Calculated properties

We ran r2SCAN+U on F6InNaNi (P321, no. 150) (remark: the magnetic order is undecided) and found that its largest site-resolved magnetic moment is 1.76 Bohr magnetons, its net magnetization is 0.07 T and its energy of the lowest non-ferromagnetic order relative to the ferromagnetic state is 0.0 meV per magnetic atom. When F5MnV (C2/m, no. 12) is calculated with r2SCAN+U, the largest site-resolved magnetic moment is 4.15 Bohr magnetons, the net magnetization is 0.00 T and the energy of the lowest non-ferromagnetic order relative to the ferromagnetic state is -10.5 meV per magnetic atom. We ran r²SCAN on GdTe2 (P4/nmm) and found that its largest site-resolved magnetic moment is 7.03 Bohr magnetons and its absolute value of the spin polarization at E_F is 5 %. We ran r2SCAN+rVV10 on CuI2O2Rb4 (Fmmm, no. 69) and found that its largest site-resolved magnetic moment is 0.58 Bohr magnetons, its net magnetization is 0.00 T and its energy of the lowest non-ferromagnetic order relative to the ferromagnetic state is -8 meV per magnetic atom. When vanadium dioxide (P21/c, no. 14) is calculated with r2SCAN+U, the largest site-resolved magnetic moment is 0.80 Bohr magnetons and the net magnetization is 0.35 T. When LuO3V (Fddd, no. 70) is calculated with r2SCAN+U, the largest site-resolved magnetic moment is 1.47 Bohr magnetons, the net magnetization is 0.00 T and the energy of the lowest non-ferromagnetic order relative to the ferromagnetic state is -45 meV per magnetic atom. Experimentally, LuO3V (distorted perovskite, Pnma) has an ordered moment of 1.18 μB (for V, 4.2 K, neutron diffraction). We ran r²SCAN on Be2FeGeTi (I4/mmm, no. 139) and found that its largest site-resolved magnetic moment is 2.64 Bohr magnetons, its net magnetization is 0.46 T, its absolute value of the spin polarization at E_F is 21 % and its energy of the lowest non-ferromagnetic order relative to the ferromagnetic state is 1 meV per magnetic atom. We ran PBE on Pt3SiU2 (P63/mmc, no. 194) and found that its largest site-resolved magnetic moment is 1.78 Bohr magnetons, its net magnetization is 0.46 T, its absolute value of the spin polarization at E_F is 57 % and its energy of the lowest non-ferromagnetic order relative to the ferromagnetic state is 12 meV per magnetic atom. When CsFeI7La (R3m, no. 160) is calculated with PBE, the largest site-resolved magnetic moment is 3.47 Bohr magnetons, the net magnetization is 0.00 T and the energy of the lowest non-ferromagnetic order relative to the ferromagnetic state is -11 meV per magnetic atom. We ran r²SCAN on ScMn4P2 (P42/mnm) and found that its largest site-resolved magnetic moment is 2.71 Bohr magnetons, its net magnetization is 0.00 T, its absolute value of the spin polarization at E_F is 0.0 % and its energy of the lowest non-ferromagnetic order relative to the ferromagnetic state is -148 meV per magnetic atom. When LiNi2O4 spinel is calculated with r²SCAN (remark: the magnetic order is undecided), the largest site-resolved magnetic moment is 0.49 Bohr magnetons, the net magnetization is 0.00 T and the absolute value of the spin polarization at E_F is 0.0 %. When GdNaS4Si (P21, no. 4) is calculated with HSE06, the largest site-resolved magnetic moment is 6.99 Bohr magnetons, the net magnetization is 0.00 T and the energy of the lowest non-ferromagnetic order relative to the ferromagnetic state is 0.0 meV per magnetic atom. When Ga3NiTa5 (P63/mcm, no. 193) is calculated with r2SCAN+rVV10, the largest site-resolved magnetic moment is 0.29 Bohr magnetons, the net magnetization is 0.00 T, the absolute value of the spin polarization at E_F is 0.0 % and the energy of the lowest non-ferromagnetic order relative to the ferromagnetic state is -3 meV per magnetic atom. We ran r2SCAN+U on LaNd3Fe4O12 (Pm) (remark: 4f moments left out) and found that its largest site-resolved magnetic moment is 3.93 Bohr magnetons, its net magnetization is 0.00 T and its energy of the lowest non-ferromagnetic order relative to the ferromagnetic state is -230 meV per magnetic atom. When Li2MgNi3O6 (C2/m, no. 12) is calculated with r²SCAN, the largest site-resolved magnetic moment is 1.62 Bohr magnetons, the net magnetization is 0.00 T and the energy of the lowest non-ferromagnetic order relative to the ferromagnetic state is -3.7 meV per magnetic atom. When LiCu3UO8 (P3m1) is calculated with r²SCAN, the largest site-resolved magnetic moment is 0.97 Bohr magnetons, the net magnetization is 0.00 T, the absolute value of the spin polarization at E_F is 0.0 % and the energy of the lowest non-ferromagnetic order relative to the ferromagnetic state is -11 meV per magnetic atom. When Cs4EuMgTe4 (I222, no. 23) is calculated with PBE, the largest site-resolved magnetic moment is 6.86 Bohr magnetons, the net magnetization is 0.16 T and the energy of the lowest non-ferromagnetic order relative to the ferromagnetic state is 0.0 meV per magnetic atom. We ran r²SCAN on CoGe2Mn2 (P21/m, no. 11) and found that its largest site-resolved magnetic moment is 3.68 Bohr magnetons, its net magnetization is 0.00 T, its absolute value of the spin polarization at E_F is 0.0 % and its energy of the lowest non-ferromagnetic order relative to the ferromagnetic state is -31 meV per magnetic atom. When MgMnO6Si2 (C2/c, no. 15) is calculated with r2SCAN+U, the largest site-resolved magnetic moment is 4.22 Bohr magnetons, the net magnetization is 0.00 T and the energy of the lowest non-ferromagnetic order relative to the ferromagnetic state is -1 meV per magnetic atom. We ran r²SCAN on AuLu3N (Pm-3m, no. 221) and found that its largest site-resolved magnetic moment is 0.09 Bohr magnetons, its net magnetization is 0.10 T, its absolute value of the spin polarization at E_F is 70 % and its energy of the lowest non-ferromagnetic order relative to the ferromagnetic state is 7 meV per magnetic atom. We ran r²SCAN on GeMgNiO4 (Imma, no. 74) and found that its largest site-resolved magnetic moment is 1.59 Bohr magnetons, its net magnetization is 0.00 T and its energy of the lowest non-ferromagnetic order relative to the ferromagnetic state is -150 meV per magnetic atom. We ran PBE on FeO6Ta3 (P63/mcm, no. 193) and found that its largest site-resolved magnetic moment is 3.48 Bohr magnetons, its net magnetization is 0.00 T, its absolute value of the spin polarization at E_F is 0.0 % and its energy of the lowest non-ferromagnetic order relative to the ferromagnetic state is -9 meV per magnetic atom. We ran r²SCAN on CoMnP2Th (I4/mmm, no. 139) and found that its largest site-resolved magnetic moment is 3.66 Bohr magnetons, its net magnetization is 0.00 T, its absolute value of the spin polarization at E_F is 0.0 % and its energy of the lowest non-ferromagnetic order relative to the ferromagnetic state is -77 meV per magnetic atom. When lithium cuprate (Immm, no. 71) is calculated with HSE06+D3, the largest site-resolved magnetic moment is 0.71 Bohr magnetons, the net magnetization is 0.00 T and the energy of the lowest non-ferromagnetic order relative to the ferromagnetic state is -2 meV per magnetic atom. In experiments on it, the ordered moment is 0.92 μB (for Cu, very low temperature) and the saturation moment per atom is 0.198 μB (single crystal, in a saturating field, 1.45 K, pulsed-field magnetization to 60 T). When zircon-type CrErO4 is calculated with PBE (remark: 4f moments left out), the largest site-resolved magnetic moment is 0.75 Bohr magnetons, the net magnetization is 0.15 T, the absolute value of the spin polarization at E_F is 100 % and the energy of the lowest non-ferromagnetic order relative to the ferromagnetic state is 13 meV per magnetic atom. When CsF6PdV (Imma, no. 74) is calculated with r2SCAN+U, the largest site-resolved magnetic moment is 1.47 Bohr magnetons, the net magnetization is 0.00 T and the energy of the lowest non-ferromagnetic order relative to the ferromagnetic state is -63.1 meV per magnetic atom. We ran PBEsol on Fe2NNi6 (Fm-3m, no. 225) (remark: the magnetic order is undecided) and found that its largest site-resolved magnetic moment is 3.02 Bohr magnetons, its net magnetization is 1.15 T, its absolute value of the spin polarization at E_F is 88 % and its energy of the lowest non-ferromagnetic order relative to the ferromagnetic state is 0.0 meV per magnetic atom. We ran r²SCAN on Co2FeSb2Ti2 (P-4m2, no. 115) and found that its largest site-resolved magnetic moment is 2.01 Bohr magnetons, its net magnetization is 0.25 T, its absolute value of the spin polarization at E_F is 38 % and its energy of the lowest non-ferromagnetic order relative to the ferromagnetic state is 12.3 meV per magnetic atom. When F23Mn8Rb7 (Amm2, no. 38) is calculated with PBE0, the largest site-resolved magnetic moment is 4.25 Bohr magnetons, the net magnetization is 0.00 T and the energy of the lowest non-ferromagnetic order relative to the ferromagnetic state is -29 meV per magnetic atom. When Cl2NiO2Sr2 (I4/mmm, no. 139) is calculated with r²SCAN, the largest site-resolved magnetic moment is 1.54 Bohr magnetons and the net magnetization is 0.00 T. When FeO (R-3m) is calculated with r2SCAN+U, the largest site-resolved magnetic moment is 3.80 Bohr magnetons, the net magnetization is 0.27 T, the absolute value of the spin polarization at E_F is 85 % and the energy of the lowest non-ferromagnetic order relative to the ferromagnetic state is -36 meV per magnetic atom. When FeO (Fm-3m) is measured, the ordered moment is 4.03 μB (for Fe, for the composition Fe₀.₉₉O, at 8 K, by neutron diffraction, on a powder). We ran r2SCAN+U on Li2O6OsV (R3, no. 146) and found that its largest site-resolved magnetic moment is 1.02 Bohr magnetons, its net magnetization is 0.00 T and its energy of the lowest non-ferromagnetic order relative to the ferromagnetic state is -106 meV per magnetic atom.